Calculated properties

Mg2CdZnTe4 [Pm], Pm order with 46% unlike pairs; HSE06@PBE; theoretical VBM–CBM gap: 2.14 eV
ordered MgS$_{0.5}$Se$_{0.5}$ [P$\bar{4}$m2, No. 115], -0.8% uniaxial strain along [001]; GGA-PBEsol; theoretical VBM–CBM gap: 2.72 eV
GeSSe [P2/m, No. 10], on the lattice of SnSSe; PBE+D3(BJ); theoretical VBM–CBM gap: 0.00 eV
In$_{3}$Sn [Cmmm, No. 65], +0.75% biaxial strain in the (010) plane; revPBE; theoretical VBM–CBM gap: 0.00 eV [measured: unstrained In3Sn (I4/mmm): band gap 0 eV (a metal, no gap)]
Bi2S3 [R-3m]; HSE06@PBE; theoretical VBM–CBM gap: 1.06 eV [measured: Bi2S3 (Pnma): band gap 1.3 eV (direct)]
Tl$_{6}$SiGeF$_{14}$ [Cmmm, No. 65], at 6 GPa; r²SCAN; theoretical VBM–CBM gap: 3.75 eV
In$_{4}$SiO$_{8}$ [C2/m, No. 12], at 4.5 GPa; r²SCAN; theoretical VBM–CBM gap: 1.89 eV
HfTaCSi [R3m, No. 160], +2.4% biaxial strain in the (0001) plane; GGA-PBEsol; theoretical VBM–CBM gap: 0.00 eV
KO$_{3}$Br [R3m, No. 160], -3% biaxial strain in the (0001) plane; PBEsol+D3 (remark: doubtful: it relaxed to a cell whose proportions differ from the given one's by over 8%); theoretical VBM–CBM gap: 2.72 eV
ordered Ta$_{0.25}$Nb$_{0.75}$N [Pmm2, No. 25]; PBE0; theoretical VBM–CBM gap: 0.00 eV
PdAg [P$\bar{6}$m2, No. 187]; GGA-PBEsol; theoretical VBM–CBM gap: 0.00 eV
lanthanum oxyselenide [P$\bar{3}$m1, No. 164]; GGA-PBEsol; theoretical VBM–CBM gap: 2.34 eV
cubic calcium tin oxide, at 4 GPa; GW (G₀W₀@PBE); theoretical VBM–CBM gap: 3.82 eV [measured: CaSnO3 (Pnma) at ambient pressure: optical gap 4.44 eV (at an unstated temperature)]
ordered Ga$_{0.25}$Al$_{0.75}$N [P3m1, No. 156], +1.6% uniaxial strain along [0001]; PBE0; theoretical VBM–CBM gap: 5.43 eV [measured: Ga0.25Al0.75N (alloy, wurtzite, P63mc): band gap 5.25 eV (film, 300 K, deep-UV photoluminescence)]
KMgLuH$_{6}$ [P3m1, No. 156]; optB86b-vdW; theoretical VBM–CBM gap: 1.57 eV
elemental iron [I4/mmm, No. 139], +2% biaxial strain in the (001) plane; LDA; theoretical VBM–CBM gap: 0.00 eV [measured: unstrained Fe (Im-3m): band gap 0 eV (a metal, no gap)]
Al4TeSeS2 [P3m1]; GW (G₀W₀@PBE); theoretical VBM–CBM gap: 1.16 eV
Sn2SeS3, sheet, +3% biaxial strain in its plane; GGA-PBE; theoretical VBM–CBM gap: 1.30 eV
WSeTe [P6$_{3}$mc, No. 186]; GGA-PBEsol; theoretical VBM–CBM gap: 0.67 eV
NaCl-type yttrium monophosphide; GGA-PBE; theoretical VBM–CBM gap: 0.00 eV [measured: band gap 1.0 eV]
layered hexagonal scandium mononitride; B3LYP; theoretical VBM–CBM gap: 1.91 eV [measured: ScN (Fm-3m): band gap 0.9 eV]
Cd$_{3}$Mn$_{2}$Te$_{5}$ [R$\bar{3}$m, No. 166], spins alternating (10-10) planes; r²SCAN; theoretical VBM–CBM gap: 0.00 eV
chalcopyrite silver aluminum diselenide; r²SCAN; theoretical VBM–CBM gap: 1.62 eV [measured: band gap 2.55 eV (chalcopyrite)]
Ba$_{2}$ZrTiO$_{6}$ [Pmm2, No. 25], on the lattice of Pb2ZrTiO6; r²SCAN; theoretical VBM–CBM gap: 2.91 eV [measured: unstrained Ba2ZrTiO6 (alloy, Pm-3m): band gap 3.3 eV (diffuse reflectance)]